Computed values

With PET-OMat-S (machine-learned potential), we obtain for HS (No. 225) (remark: doubtful: it includes the strain energy of another functional's geometry) an enthalpy of formation of 1.2 eV atom⁻¹. With HSE06@PBE, we obtain for cadmium monosulfide (No. 194) ((11-20)-plane biaxial strain: +1%) a theoretical minimum direct energy gap of 1.294 eV. In the lab, unstrained CdS (wurtzite, P63mc) shows a band gap of 2.5 eV (bulk). Calculations on thiospinel FeRh4CuS8 with PBEsol yield a magnetic moment of 0.3 μB/atom. Calculations on cubic Sb2Pb2O7 with SCAN (remark: doubtful: the cells may differ in a second way, such as a distortion that only some of them made, so their differences needn't come from the stated change) yield an average DOS within approximately ±0.4 eV of the Fermi level of 0.234 states/eV per atom. With GFN1-xTB (tight binding), we obtain for GeSi13 (No. 160) ([1-100] axis strained uniaxially by -1%) a volume of 22 Å³ per atom. With r2SCAN, we obtain for B2TaNbO8 (No. 119) a theoretical minimum direct energy gap of 3.566 eV. Calculations on AlGa4As3Sb2 (No. 8) ((001)-plane biaxial strain: -0.8%) with HSE06@PBE yield a theoretical band gap of 0.7 eV. Calculations on CaAgCoAs2 (I-4m2) (-0.5% biaxial strain in the (001) plane) with AM05 yield a magnetic moment of 0.0 μB/atom. Calculations on ZrHfGe2O8 (No. 82) with SevenNet-0 (machine-learned potential) yield a Hill shear modulus of 79.62 GPa, a polycrystalline Young's modulus (Hill) of 211.9 GPa, a C11 of 365.5 GPa, a C12 of 164.3 GPa, a C13 of 134.2 GPa and a C33 of 296.3 GPa. Calculations on boron nitride (No. 194) ((0001)-plane biaxial strain: -1%) with vdW-DF-cx (remark: without LO-TO splitting) yield a highest-frequency Γ mode without LO–TO splitting of 1404 1/cm. As measured, unstrained BN (hexagonal, P63/mmc) has a highest zone-centre phonon of 1370 cm⁻¹ (Lorentz oscillator parameters from literature infrared data). Calculations on a two-dimensional structure of GeGaSbTe4 with PBEsol (remark: doubtful) yield an E_vac − EF of 4.3 eV. With MACE-MPA-0 (machine-learned potential), we obtain for L12 Ag3Mg a volume of 18 Å³ per atom. In the lab, it shows a volume of 17.34 Å³/atom (diffraction). With PBEsol, we obtain for HgPbTe2 (No. 166) (under 1 GPa) an average DOS within approximately ±0.2 eV of the Fermi level of 0.351 states/eV per atom and a mean Fermi velocity ⟨vF⟩ of 7.312 10⁵ m/s. With PET-OMAD-S (machine-learned potential), we obtain for gamma-CuTi (No. 129) a volume of 14 Å³ per atom. Experiment gives it a volume of 14.22 Å³/atom (diffraction). Calculations on AlTlPAs (No. 156) with PBE+D3(BJ) (remark: without LO-TO splitting) yield a highest-frequency Γ mode without LO–TO splitting of 375 1/cm. With MACE-MPA-0 (machine-learned potential), we obtain for NbZr2SiO8 (No. 65) an enthalpy of formation of -3.0 eV atom⁻¹.